First-principles data

Compound, Symmetry, Case, Theory, Remark, Result, experimental value
Li3Cl2Br, "C2/m, #12", -, r2SCAN, -, unit-cell edge length a 6.397 Å; cell length b 11.06 Å; c 3.686 Å, -
ordered In0.75Ga0.25Se0.5S0.5, "P3m1, #156", -, PBE+D3(BJ), -, unit-cell edge length a 3.888 Å; c 16.20 Å, -
ordered Hf0.75Ti0.25N, "R-3m, #166", -, PBE, -, unit-cell edge length a 3.172 Å; c 30.91 Å, -
Pb4Ti2Sb2O13, "Imm2, #44", -, PBE, -, unit-cell edge length a 7.427 Å; cell length b 7.477 Å; c 10.59 Å, -
SrCa3F8, Pm-3m, -, r2SCAN, -, unit-cell edge length a 5.541 Å, -
ordered Ge0.25Si0.75, "Cmcm, #63", "Co atom occupying a Si lattice site (next to 1 Ge and 3 Si), 1 in 24", PBEsol, -, unit-cell edge length a 7.708 Å; cell length b 10.86 Å; c 3.892 Å; average distance from the dopant site to its 4 nearest neighbors 2.216 Å; relative change in volume per atom -1.355 %, -
Pb3SeTe2, "Immm, #71", -, PBEsol, -, unit-cell edge length a 4.471 Å; cell length b 6.346 Å; c 13.43 Å; density ρ 8.333 g/cm³; avg. NN distance rNN 3.120 Å; shortest interatomic distance 3.062 Å, -
ordered Ga0.8Al0.2P0.8As0.2, "Cm, #8", "Zn atom occupying a Ga lattice site (site 1 of 4), 1 in 12", r2SCAN, -, unit-cell edge length a 6.721 Å; cell length b 3.877 Å; c 16.05 Å; average distance from the dopant site to its 4 nearest neighbors 2.361 Å; relative change in volume per atom -0.234 %, -
ordered Hf0.5Zr0.25Ti0.25N, "P-1, #2", "O atom occupying a N lattice site (next to 3 Hf, 1 Ti and 2 Zr), 1 in 16", r2SCAN, -, unit-cell edge length a 3.172 Å; cell length b 5.486 Å; c 5.504 Å; average distance from the dopant site to its 6 nearest neighbors 2.330 Å; relative change in volume per atom 0.125 %, -
rutile HfO2, "P42/mnm, #136", -, PBE, -, unit-cell edge length a 4.860 Å; c 3.224 Å, -
K2WO4, C2/m, -, r2SCAN, -, unit-cell edge length a 12.38 Å; cell length b 6.089 Å; c 7.534 Å, "a = 12.39, b = 6.105, c = 7.56 Å (crystal structure determination, on the paper's own axes)"
anti-CdI2-type Ti2O, -, -, PBEsol, -, unit-cell edge length a 2.953 Å; c 4.729 Å; density ρ 5.194 g/cm³; avg. NN distance rNN 2.112 Å; shortest interatomic distance 2.112 Å, "a = 2.959, c = 4.845 Å (hexagonal), density = 5 g/cm³ (hexagonal, X-ray density)"
stannite CuZn2GaSe4, -, -, PBEsol, -, unit-cell edge length a 5.614 Å; c 11.15 Å, -
stannite Cu2ZnSnSe4, -, -, PBE, -, unit-cell edge length a 5.775 Å; c 11.52 Å, "a = 5.688, c = 11.338 Å (diffraction)"
ordered In0.25Al0.75N, "P3m1, #156", "Si atom occupying an Al lattice site (site 1 of 3), 8.33% Si", PBE, -, unit-cell edge length a 3.213 Å; c 10.66 Å; average distance from the dopant site to its 4 nearest neighbors 1.817 Å; relative change in volume per atom 0.105 %, -
Pd3B, Pnma, "C substituting for B, 25% C", PBEsol, -, unit-cell edge length a 5.420 Å; cell length b 7.569 Å; c 4.837 Å; average distance from the dopant site to its 6 nearest neighbors 2.123 Å; relative change in volume per atom -0.070 %, -
MnTe, -, "(110)-cut slab, about 10 Å thick", PBEsol, not the ground state, unit-cell edge length a 3.944 Å; cell length b 5.578 Å; avg. NN distance rNN 2.719 Å; thickness d from the bottommost to the topmost atom 7.969 Å, -
GeSSe, "Cc, #9", -, PBE, -, unit-cell edge length a 8.356 Å; cell length b 8.415 Å; c 6.168 Å; interaxial angle β in the conventional cell 130.6 °, -
ordered GaP0.5Sb0.5, "R3m, #160", -, r2SCAN, -, unit-cell edge length a 4.097 Å; c 20.15 Å, -
Co3S4, Fd-3m, -, r2SCAN, -, unit-cell edge length a 9.253 Å, "a = 9.401 Å (linnaeite, spinel type, 298 K, X-ray diffraction)"
ZrPt3Si4, "Pm, #6", under -3% of biaxial strain in the (001) plane (on the ordered crystal's own axes), PBEsol, -, unit-cell edge length a 5.517 Å; cell length b 3.515 Å; c 6.426 Å, -
ordered Ge1.5Si1.5N4, "P-6, #174", "C atom occupying a N lattice site (next to 3 Si), 12.5% C", PBE, -, unit-cell edge length a 8.038 Å; c 2.992 Å; average distance from the dopant site to its 3 nearest neighbors 1.855 Å; relative change in volume per atom 2.897 %, -
TeSe5, P1, "P substituting for Se (site 1 of 5), 1 in 25", PBE, -, unit-cell edge length a 4.507 Å; cell length b 6.692 Å; c 6.811 Å; average distance from the dopant site to its 2 nearest neighbors 2.302 Å; relative change in volume per atom -3.092 %, -
Ga5AlN6, "P3m1, #156", "Si atom occupying a N lattice site (site 6 of 6), 5.56% Si", PBEsol, -, unit-cell edge length a 3.203 Å; c 15.79 Å; average distance from the dopant site to its 4 nearest neighbors 2.259 Å; relative change in volume per atom 4.253 %, -